Computed values

Q: What does DFT-r2SCAN give for PtNi3 (I4/mmm) (no spin)?
A: The electronic DOS in a window of about ±0.4 eV centered on the Fermi energy is 1.953 states/eV per atom and the E − E(FM start) is 119.8 meV per Ni atom.

Task: estimate the DFT (LDA) result for La3Cu4Sn4 intermetallic (I-43m, no. 217) (lattice fixed to that of La3Cu4Ga4).
Answer: electronic DOS in a window of about ±0.4 eV centered on the Fermi energy 0.596 states/eV per atom

Task: estimate the vdW-DF3-opt1 result for hafnium vanadium phosphide (HfV6P4) (P-6m2, no. 187) (lattice fixed to that of HfCr6P4).
Answer: electronic DOS in a window of about ±0.4 eV centered on the Fermi energy 0.794 states/eV per atom

Q: What does DFT-r2SCAN give for TaGeNi12Ga2 (I4/mmm, no. 139) (ε_biax = -1.5% in the (001) plane)?
A: The electronic DOS in a window of about ±0.4 eV centered on the Fermi energy is 0.728 states/eV per atom, the E_strain is 3.665 meV atom⁻¹ and the ⟨σ∥⟩ (tension positive) is -3.554 GPa.

Task: estimate the DFT (LDA) result for tantalum gallium carbide (Ta3GaC2) (P63/mmc, no. 194).
Answer: electronic DOS in a window of about ±0.4 eV centered on the Fermi energy 0.228 states/eV per atom

Q: What does DFT-PBEsol give for SrIr2In9 intermetallic (P6/mmm, no. 191) (ε_biax = +2.4% in the (11-20) plane)?
A: The electronic DOS in a window of about ±0.4 eV centered on the Fermi energy is 0.326 states/eV per atom, the E_strain is 7.723 meV atom⁻¹ and the ⟨σ∥⟩ (tension positive) is 2.034 GPa.

Q: What does DFT (LDA) give for Os2BC3 (Fmm2, no. 42)?
A: The electronic DOS in a window of about ±0.4 eV centered on the Fermi energy is 0.384 states/eV per atom.

Task: estimate the DFT (LDA) result for TiSn2Pt2Se10 (C2/m) (at 1.5 GPa).
Answer: electronic DOS in a window of about ±0.4 eV centered on the Fermi energy 0.237 states/eV per atom

Task: estimate the DFT-HSE06 result for WCo4NiSi9 (R3m) (-3.6% uniaxial strain along [1-100]).
Answer: electronic DOS in a window of about ±0.4 eV centered on the Fermi energy 0.259 states/eV per atom

Task: estimate the DFT-PBEsol result for CrNi2 intermetallic (Pnma, no. 62).
Answer: electronic DOS in a window of about ±0.4 eV centered on the Fermi energy 1.258 states/eV per atom, shear modulus (VRH average) 100.8 GPa, VRH-averaged elastic modulus E 267.5 GPa, Voigt-Reuss-Hill Poisson ratio ν_VRH 0.327, longitudinal wave speed cL in a polycrystal 6.641 km/s and speed of sound (shear waves, polycrystal) 3.364 km/s

Q: What does DFT-PBEsol give for Ta2Co12AlGa intermetallic (I4/mmm, no. 139)?
A: The electronic DOS in a window of about ±0.4 eV centered on the Fermi energy is 1.227 states/eV per atom, the spin polarisation in the vicinity of the Fermi level is -57.29 % and the largest on-site spin moment is 1.500 μB.

Task: estimate the DFT-PBEsol result for Cd5SnSe4Te2 (Pmm2, no. 25) (lattice fixed to that of Hg5SnSe4Te2).
Answer: electronic DOS in a window of about ±0.4 eV centered on the Fermi energy 0.315 states/eV per atom

Task: estimate the rMS-RPBEl result for hafnium lead selenide (Hf5PbSe8) (C2/m, no. 12).
Answer: electronic DOS in a window of about ±0.4 eV centered on the Fermi energy 0.441 states/eV per atom

Task: estimate the DFT (LDA) result for zirconium niobium tungsten selenide (ZrNb2WSe8) (Pmm2, no. 25).
Answer: electronic DOS in a window of about ±0.4 eV centered on the Fermi energy 0.594 states/eV per atom

Q: What does DFT-HSE06 give for palladium platinum nickel silicide (PdPtNi2Si4) (P1, no. 1)?
A: The electronic DOS in a window of about ±0.4 eV centered on the Fermi energy is 0.237 states/eV per atom.

Q: What does DFT-PBEsol give for L10 CoPt (P4/mmm, no. 123) (↑↑ spin arrangement)?
A: The electronic DOS in a window of about ±0.4 eV centered on the Fermi energy is 1.188 states/eV per atom, the spin polarisation in the vicinity of the Fermi level is -53.24 % and the largest on-site spin moment is 1.811 μB.
Experiment gives CoPt (P4/mmm) an ordered moment of 1.7 μB (for Co, on a powder).

Q: What does DFT-PBEsol give for Sr2Ge3Se8 (C2/m, no. 12) (under 4 GPa)?
A: The electronic DOS in a window of about ±0.4 eV centered on the Fermi energy is 0.322 states/eV per atom.

Task: estimate the DFT-PBEsol result for TaPb2 intermetallic (Fddd, no. 70) (uniaxially strained by +1% along [010]).
Answer: electronic DOS in a window of about ±0.4 eV centered on the Fermi energy 0.541 states/eV per atom, E_strain 1.036 meV atom⁻¹ and uniaxial tensile stress (negative in compression) 1.271 GPa

Task: estimate the TASK result for Ge5Te6 (R-3m, no. 166) (+2% (0001) biaxial strain, out-of-plane dimension fixed).
Answer: electronic DOS in a window of about ±0.4 eV centered on the Fermi energy 0.430 states/eV per atom

Task: estimate the optB88-vdW result for MoCu intermetallic (Pnma, no. 62).
Answer: electronic DOS in a window of about ±0.4 eV centered on the Fermi energy 0.684 states/eV per atom

Task: estimate the DFT-PBEsol result for indium antimonide (Cmcm, no. 63) (ε_biax = +1% in the (100) plane).
Answer: electronic DOS in a window of about ±0.4 eV centered on the Fermi energy 0.385 states/eV per atom, E_strain 2.008 meV atom⁻¹ and ⟨σ∥⟩ (tension positive) 1.103 GPa

Task: estimate the DFT-HSE06 result for Pt2NiZn intermetallic (I4/mmm, no. 139) (treated as non-magnetic).
Answer: electronic DOS in a window of about ±0.4 eV centered on the Fermi energy 0.821 states/eV per atom

Q: What does mBEEF give for Fe8S4TeSe3 (I4mm)?
A: The electronic DOS in a window of about ±0.4 eV centered on the Fermi energy is 0.591 states/eV per atom.

Q: What does DFT-PBEsol give for Ru4IrCu3Al8 intermetallic (Amm2, no. 38)?
A: The electronic DOS in a window of about ±0.4 eV centered on the Fermi energy is 0.371 states/eV per atom.